Computed values

r2SCAN+rVV10 run on GaTiSbO6 (space group No. 44) finished: volume = 11 Å³ per atom
r2SCAN+rVV10 run on Sn2O4Se (space group No. 4) finished: volume = 15 Å³ per atom
r2SCAN+U run on Sr2Ni2O5 (space group No. 55) finished: volume = 12 Å³ per atom
r2SCAN+rVV10 run on CrRuO5 (space group P21) finished: volume = 10 Å³ per atom
r2SCAN+rVV10 run on CrHfO5 (space group No. 20) finished: volume = 12 Å³ per atom
r2SCAN+rVV10 run on ScGaSb2 (space group No. 156) finished: volume = 28 Å³ per atom
r2SCAN+rVV10 run on ZnAlPO (space group No. 3), no spin finished: volume = 15 Å³ per atom
r2SCAN+U run on SrMnGa2O6 (space group P21/c) finished: volume = 11 Å³ per atom
DFT-r2SCAN run on Ga5C (space group No. 2) finished: volume = 19 Å³ per atom
r2SCAN+rVV10 run on ZnP (space group No. 136), no spin finished: volume = 19 Å³ per atom
DFT-r2SCAN run on α-Fe2O3 (space group R-3c) finished: volume = 10 Å³ per atom; vs measured: volume 10.04 Å³/atom (diffraction)
r2SCAN+rVV10 run on ZrTaV2Se6 (space group C2/m) finished: volume = 19 Å³ per atom
r2SCANh run on LiAlH4 (space group P21/c) finished: volume = 8 Å³ per atom
DFT-r2SCAN run on ZrTaNb4Mn9Sn5 (space group No. 82) finished: volume = 17 Å³ per atom
DFT-r2SCAN run on niobium pentoxide (space group No. 59), no spin finished: volume = 14 Å³ per atom; vs measured: Nb2O5 (C2/c): volume 11.91 Å³/atom (diffraction)
r2SCAN+rVV10 run on Sc2SnO5 (space group No. 14) finished: volume = 11 Å³ per atom